Within HISS, CdAlLa2 in No. 123 is found to have a density of states within about 0.2 eV of the Fermi energy of 0.449 states/eV per atom, an average Fermi velocity of 4.304 10⁵ m/s, a G_H of 29.45 GPa, a Hill Young's modulus E_H of 73.83 GPa, an elastic constant C11 of 70.45 GPa and an elastic constant C12 of 34.08 GPa.

Within r²SCAN+D4, CuKCl2 in No. 122 (under biaxial strain of +1.5% in the (001) plane, other dimensions fixed) is found to have a lowest Γ-point phonon frequency excluding acoustic modes (imaginary reported as negative) of 45.49 cm⁻¹, a relative permittivity ε_r (electronic contribution, averaged over directions) of 3.128 and a mean long-wavelength refractive index of 1.769.

Within r²SCAN+rVV10, GeSi13 in R3m is found to have a m_h* (harmonic average over directions) of 0.217 m_0.

MgZn4S2Se3 in R3m was studied in r²SCAN+rVV10, where its calculated E_gap equals 2.1 eV.

Cd3BeO4 in No. 121 was studied in r²SCAN+D3(BJ), where its m_h* (harmonic average over directions) equals 1.514 m_0.

Al2Ga3P2Sb3 in No. 160 was studied in r2SCAN, where its V/N equals 25 Å³/atom.

Al4Ir5RuMo2 in No. 139 was studied in optB88-vdW, where its density of states within about 0.4 eV of the Fermi energy equals 0.325 states/eV per atom.

Tl2HSeBr in No. 11 (biaxially strained by -1.2% in the (001) plane) was studied in PBEsol, where its elastic strain energy equals 0.578 meV/atom and its mean in-plane stress σ_∥ (positive = tensile) equals -0.301 GPa.

Within MACE-MPA-0 (machine-learned potential), GaBa2O3Cl in No. 129 (remark: without LO-TO splitting) is found to have an ω_max(Γ) of 563 cm⁻¹.

Within r²SCAN+rVV10, hexagonal BN (remark: without LO-TO splitting) is found to have an ω_max(Γ) of 1371 cm⁻¹. As measured, it has a highest zone-centre phonon of 1367 cm⁻¹ (hexagonal, AA' stacking, infrared spectroscopy).

MgSr2Ba in No. 99 was studied in PBEsol, where its lowest Γ-point phonon frequency excluding acoustic modes (imaginary reported as negative) equals 56.96 cm⁻¹, its e-ph resistivity at 300 K (I ∥ ab) equals 51.58 uOhm cm, its c-axis electron-phonon resistivity at 300 K equals 79.48 uOhm cm, its electron-phonon coupling parameter equals 0.312 and its electronic mean free path at T = 300 K equals 5.690 nm.

BiLuO3 in R3c was studied in PBEsol, where its V/N equals 15 Å³/atom.

Within PBEsol, CuO in No. 131 is found to have a V/N of 11 Å³/atom. In experiments on CuO (C2/c), the volume is 10.13 Å³/atom (diffraction).

Ta4SnC2As in P-6m2 was studied in r2SCAN, where its calculated E_gap equals 0.0 eV.

Within PBEsol, CuRhMo2 in No. 47 is found to have a lowest Γ-point phonon frequency excluding acoustic modes (imaginary reported as negative) of 120.0 cm⁻¹, an electron-phonon coupling parameter of 0.550 and an electronic mean free path at T = 300 K of 6.855 nm.

Sc3BiS2Te4 in No. 160 was studied in HSE06+D3(BJ), where its calculated E_gap equals 1.1 eV.

AuAgV10 in No. 12 was studied in r2SCAN, where its B_0 equals 191 GPa.

In2AsN in P4/mmm was studied in optB88-vdW, where its V/N equals 19 Å³/atom.

AlAu2 in No. 36 was studied in PBEsol (remark: without LO-TO splitting), where its ω_max(Γ) equals 271 cm⁻¹.

Within HSE06, Zn3Pt2Sc in No. 191 (biaxially strained by +1% in the (0001) plane) is found to have a V/N of 17 Å³/atom.

half-Heusler MgLiSb in No. 216 was studied in PBE0@PBE, where its calculated E_gap equals 2.3 eV.

Within SCAN+rVV10, Al2Ag2Mg in No. 12 (external pressure of 4.5 GPa) is found to have a V/N of 16 Å³/atom.

Zr3Ba4O10 in No. 139 was studied in rigid-ion Morse (force field), where its V/N equals 16 Å³/atom.

Within PET-OMat-S (machine-learned potential), GaRh2Ta in No. 139 is found to have an elastic constant C44 of 74.59 GPa, a ν_H of 0.376, an aggregate compressional wave velocity V_P of 4.777 km s⁻¹, an isotropic aggregate V_S of 2.127 km s⁻¹ and a θ_D^el of 289.5 K.